Crystal	Space group	Case	experimental value	Functional	Remark	Highest-frequency Γ mode without LO–TO splitting [1/cm]
delta-WN	P-6m2, No. 187	ε_biax = -1% in the (0001) plane	-	PET-MAD-S 1.6 (machine-learned potential)	without LO-TO splitting	455
Ti2PtNiSn2	R3m, No. 160	-	-	MACE-MPA-0 (machine-learned potential)	without LO-TO splitting	240
ordered Sc0.8Al0.2N	C2/m, No. 12	-	-	PET-MAD-S 1.6+D3(BJ) (machine-learned potential)	without LO-TO splitting	678
Ti2ZnSn	Pmmm, No. 47	at 4.5 gigapascals	-	PET-OMat-S (machine-learned potential)	without LO-TO splitting	266
Pd	Fd-3m, No. 227	-	-	MEAM (force field)	without LO-TO splitting	347
ordered Mg0.5Zn0.5O	R-3m, No. 166	ε_biax = -1.5% in the (0001) plane	-	DFT-PBEsol	without LO-TO splitting	549
rhombohedral Sb	R-3m, No. 166	+1.5% axial strain in the [11-20] direction	unstrained Sb (rhombohedral beta-phase (grey arsenic type), R-3m): highest zone-centre phonon 149.2 cm⁻¹ (Raman spectroscopy)	PET-MAD-S 1.6 (machine-learned potential)	without LO-TO splitting	159
Sc5BN6	P3m1	-	-	PET-MAD-S 1.6 (machine-learned potential)	without LO-TO splitting	1205